Au₃Ta (Pmmn); MACE-MPA-0 (machine-learned potential); energy of formation: 0.00 eV/atom
AsBGa₃PSb₂ (Pm); PET-OMAD-S (machine-learned potential); bulk modulus: 67 GPa
Al₁₀MnRe (Imm2); r2SCAN; energy of formation: -0.16 eV/atom
Ge₃LaPt (I4mm); N12; density of states within about 0.2 eV of the Fermi level: 0.293 states/eV per atom
H₆K₂Zr (P-62m); LDA; mean electronic relative permittivity: 3.967; long-wavelength refractive index (mean over directions): 1.992; birefringence (extraordinary less ordinary index): 0.215
AlIn₅P₆ (P3m1); GFN1-xTB (tight binding); shear modulus (Hill average): 26.08 GPa; Young's modulus (Hill average): 69.36 GPa; elastic constant C11: 103.5 GPa; elastic constant C12: 51.22 GPa; elastic constant C13: 43.08 GPa; elastic constant C33: 130.3 GPa
ferroelectric LiTaO3 (R3c), -3% uniaxial strain along [0001]; PET-OMat-S (machine-learned potential); volume: 10.7 Å³/atom; vs experiment: unstrained LiTaO3 (R3c): volume 10.57 Å³/atom (293 K, diffraction)
Zr4Mo (I4/m); PET-OMAD-S (machine-learned potential); shear modulus (Hill average): 27.56 GPa; Young's modulus (Hill average): 75.08 GPa; elastic constant C11: 117.0 GPa; elastic constant C12: 73.05 GPa; elastic constant C13: 73.61 GPa; elastic constant C33: 145.7 GPa
Sr2CaTe3 (P-3m1); r2SCAN; density: 4.596 g/cm³; mean distance to the nearest neighbour: 3.284 Å; lattice constant a: 4.669 Å; lattice constant c: 11.45 Å; mean distance from the Te site to its 6 nearest neighbours: 3.303 Å
Mg₂O₆TiZr (C2/m); r2SCAN; energy of formation: -3.18 eV/atom
Al₇As₄Sb₃ (R3m); LDA; calculated band gap: 0.47 eV; vs experiment: Al7As4Sb3 (alloy, F-43m): band gap 1.64 eV (film, photocurrent spectrum)
Al₂BGaN₄ (I-4), -1% (001) biaxial strain; AM05; energy relative to the unstrained cell: 2.183 meV/atom; mean in-plane stress, positive in tension: -3.524 GPa